DFT results

BaAl2HfO6 (space group C2/c) was studied in DFT-HSE06, where its computed least direct gap equals 6.42 eV.
AsFeO3 (space group R-3) was studied in r²SCAN+U, where its volume equals 14 Å³/atom.
Within a search for hops corrected in HSE06 (with a learned potential, which alone relaxed some or all structures), orthorhombic CaTiO3 (space group Pnma) (ion: O, by: vacancy, directions: 1) (remark: here with no correction for the supercell's size) is found to have a migration barrier for O by vacancies along the easiest path, by HSE06 of 0.32 eV.
The (100) surface of Au2SiTe3 (space group Cmc21) was studied in DFT-r2SCAN, where its surface energy equals 0.1 J/m2.
An Ag_i center in GaSbSe8Zn4 (space group P-4) was studied in r²SCAN+rVV10 (remark: may include the filling of a band), where its binding energy of one added Ag atom equals -0.18 eV.
Within DFT-PBEsol, the (10-12) facet of Ge3Pr3Sm2 (space group P6_3/mcm) is found to have a surface energy of 1.0 J/m2.
As2CaPbZn (space group P-3m1) was studied in rev-vdW-DF2, where its step in the vacuum level across a free layer equals 0.00 eV.
Cd4ClHS4 (space group P2_1/m) was studied in r²SCAN+rVV10, where its density equals 4.30 g/cm³, its energy above competing phases equals 31 meV/atom and its cohesive energy equals 2.90 eV/atom.
Within DFT-r2SCAN, AgO4Rh2 (space group P2/m) is found to have a largest atomic moment of 0.22 μB, a magnetisation of 0.00 T, a size of the spin polarisation at Fermi level of 0.00 % and a lead of parallel spins over the best other order of -9 meV per magnetic atom.
Nb20O53W (space group P4/m) was studied in DFT-HSE06, where its computed least direct gap equals 2.47 eV.
Within DFT-HSE06, Ca4Ge3O12Ti (space group R-3) is found to have a computed band gap of 5.3 eV.
IrMnRuSn (space group P4_2/mmc) was studied in DFT-r2SCAN (remark: with spin-orbit coupling), where its energy above competing phases equals 38 meV/atom.
Within DFT-r2SCAN, RuS4Sc5 (space group I4/m) (remark: the magnetic order is undecided) is found to have a largest atomic moment of 0.17 μB, a magnetisation of 0.00 T, a size of the spin polarisation at Fermi level of 0.00 % and a lead of parallel spins over the best other order of -1 meV per magnetic atom.
ZnPt2Ru3O12 (space group Cmm2) was studied in DFT-r2SCAN, where its density equals 8.25 g/cm³, its energy above competing phases equals 12 meV/atom, its cohesive energy equals 4.66 eV/atom and its states at Fermi level equals 0.16 per eV per atom.
kyawthuite (BiSbO4) (space group C2/c) was studied in the study of doping limits (r²SCAN, against HSE06's band edges), where its p-type doping limit above the valence-band top equals 1.18 eV and its n-type doping limit below the conduction-band bottom equals 0.13 eV.
Within DFT-r2SCAN, NiGe (space group Pm-3m) is found to have a volume of 13 Å³/atom. As measured, NiGe (Pnma) has a volume of 13.40 Å³/atom (diffraction).
The (311) facet of Ca7O8Pb (space group Fm-3m) was studied in DFT-r2SCAN, where its surface energy equals 1.2 J/m2.
BePd (space group Pnma) was studied in DFT-r2SCAN, where its net moment equals 0.0 μB/atom.
Within DFT-r2SCAN, N4TiZr2 (space group Pnma) is found to have a net moment of 0.0 μB/atom.
Y2GaGe (space group Cmcm) was studied in DFT-r2SCAN, where its energy of formation equals -0.8 eV/atom.
Bi2O4Zn (space group P2_1/c) was studied in r²SCAN+rVV10, where its volume equals 15 Å³/atom.
columbite-type O2Sn was studied in DFT-HSE06, where its computed least direct gap equals 3.13 eV. Measurements on O2Sn (Pbcn) find a band gap of 3.74 eV (film, optical transmission).
The (110) facet of BeMgO2 (space group I-42d) was studied in DFT-r2SCAN, where its ionization energy equals 6.0 eV.
Within r²SCAN+U, Cr4HO6 (space group R3) is found to have a volume of 9 Å³/atom.
Within r²SCAN+rVV10, Ge5Te2 (space group P-3m1) (remark: with most of the surface rearranged) is found to have a mean surface energy of the equilibrium shape of 0.36 J/m², a share of the equilibrium shape on its main form of face of 50 %, a flatness of the equilibrium shape of 2.23, an elongation of the equilibrium shape of 1, a sphericity of the equilibrium shape of 0.82 and a formation energy of a 5 nm particle of 0.144 eV per atom.
Within DFT-r2SCAN, a H_i center in C3Sc2V2 (space group C2/m) is found to have a binding energy of one added H atom of 0.90 eV, a volume that one added H atom takes up of -0.5 Å³ and a change of the cell's net moment with one H atom added of 0.00 μB.
Within r²SCAN+U, As7Cr7O48Sn8ThTi (space group C2) is found to have a volume of 11 Å³/atom.
Within DFT-r2SCAN, Cs3N8Si2W2 (space group Pmm2) is found to have a density of 5.38 g/cm³, an energy above competing phases of 196 meV/atom and a cohesive energy of 5.05 eV/atom.
The (001) surface of Sr2AlO3I (space group P4/nmm) was studied in band alignment in G0W0 (on r²SCAN's bands), where its ionisation energy by G0W0 at the most stable face equals 7.76 eV and its electron affinity by G0W0 at the most stable face equals 2.57 eV.
Within DFT-r2SCAN, the (110) facet of Au2Os2TaTi2 (space group I4/mmm) is found to have a surface energy of 1.6 J/m2.
Within BEEF-vdW, on RPBE's structures, the (100) facet of Ge2O10Ru3 (space group Cmmm) (slab: large) is found to have an adsorption energy of O by BEEF-vdW of 3.61 eV, an adsorption energy of OOH by BEEF-vdW of 3.85 eV and an adsorption energy of O less that of OOH by BEEF-vdW of -0.24 eV.
Within r²SCAN+rVV10, BiSn2Te (space group R-3m) is found to have a net moment of 0.0 μB/atom.